DFT results

DFT (PBE) run on tetragonal InYAl2N4 (No. 111) (remark: without LO-TO splitting) finished: highest Γ-point phonon frequency = 653 cm⁻¹
GFN1-xTB (tight binding) run on rhombohedral ZrSSe (No. 160) (remark: doubtful: it relaxed to a cell whose proportions differ from the given one's by over 8%; without LO-TO splitting) finished: highest Γ-point phonon frequency = 289 cm⁻¹
MACE-MPA-0 (machine-learned potential) run on GeSSe, sheet (remark: without LO-TO splitting) finished: highest Γ-point phonon frequency = 304 cm⁻¹
DFT-LDA run on cubic BiPb2TaO6 (No. 225) (remark: without LO-TO splitting) finished: highest Γ-point phonon frequency = 863 cm⁻¹
SevenNet-0+D3(BJ) (machine-learned potential) run on LiGaBr4 (Cmmm) (remark: without LO-TO splitting) finished: highest Γ-point phonon frequency = 316 cm⁻¹
DFT-LDA run on hexagonal tantalum mononitride (No. 194) (remark: without LO-TO splitting) finished: highest Γ-point phonon frequency = 694 cm⁻¹
EAM (force field) run on tetragonal MoAl2 (No. 123), +1.5% biaxial strain in the (001) plane, other dimensions held (remark: without LO-TO splitting) finished: highest Γ-point phonon frequency = 240 cm⁻¹
PET-OMat-S (machine-learned potential) run on VCo4Ni3Si4 (Pm) (remark: without LO-TO splitting) finished: highest Γ-point phonon frequency = 428 cm⁻¹
PET-OMat-S (machine-learned potential) run on hexagonal Mn6SnBi (No. 187) (remark: without LO-TO splitting) finished: highest Γ-point phonon frequency = 329 cm⁻¹
PET-MAD-S 1.6 (machine-learned potential) run on monoclinic copper indium diselenide (No. 12) (remark: doubtful; without LO-TO splitting) finished: highest Γ-point phonon frequency = 173 cm⁻¹; vs experiment: CuInSe2 (I-42d): highest zone-centre phonon = 212 cm⁻¹ (unpolarised far-infrared reflectivity)
PET-OMat-S (machine-learned potential) run on orthorhombic LaYRu6Si4 (No. 47) (remark: without LO-TO splitting) finished: highest Γ-point phonon frequency = 419 cm⁻¹
MACE-MPA-0 (machine-learned potential) run on rhombohedral LaInOTe (No. 160) (remark: without LO-TO splitting) finished: highest Γ-point phonon frequency = 215 cm⁻¹
r2SCAN+D3(BJ) run on tetragonal KLiSe (No. 129), +1.6% uniaxial strain along [100] (remark: without LO-TO splitting) finished: highest Γ-point phonon frequency = 378 cm⁻¹
DFT (PBE) run on orthorhombic ZnGa2S2Se2 (No. 35) (remark: without LO-TO splitting) finished: highest Γ-point phonon frequency = 321 cm⁻¹
SevenNet-0 (machine-learned potential) run on rhombohedral Zn2ScAl3O8 (No. 166) (remark: without LO-TO splitting) finished: highest Γ-point phonon frequency = 691 cm⁻¹
r2SCAN meta-GGA run on SiGe (P21/m), -1% biaxial strain in the (001) plane (remark: without LO-TO splitting) finished: highest Γ-point phonon frequency = 499 cm⁻¹; vs experiment: Si0.5Ge0.5 (diamond-type random alloy, Fd-3m): highest zone-centre phonon = 490 cm⁻¹ (film, 300 K, Raman scattering)